DFT results

Formula & Symmetry & Method & Result & observed \\
\hline
trigonal Ba$_{2}$NI & P$\bar{3}$m1, No. 164 & DD-r2SCANH with spin-orbit coupling & DD-r2SCANH minimum direct gap minus fundamental gap 0.00 eV & - \\
Rb4OF2 & I4/mmm & r²SCAN & ΔH$_{f}$ -2.02 eV/atom & - \\
monoclinic UCaSr$_{2}$O$_{6}$ & P2$_{1}$/c, No. 14 & r²SCAN & ΔH$_{f}$ -3.39 eV/atom & - \\
trigonal PdNa$_{2}$C$_{2}$ & P$\bar{3}$m1, No. 164 & HSE & calculated smallest valence-to-conduction band separation at the same k-point 1.72 eV & smallest direct gap 2.09 eV (powder, diffuse reflectance) \\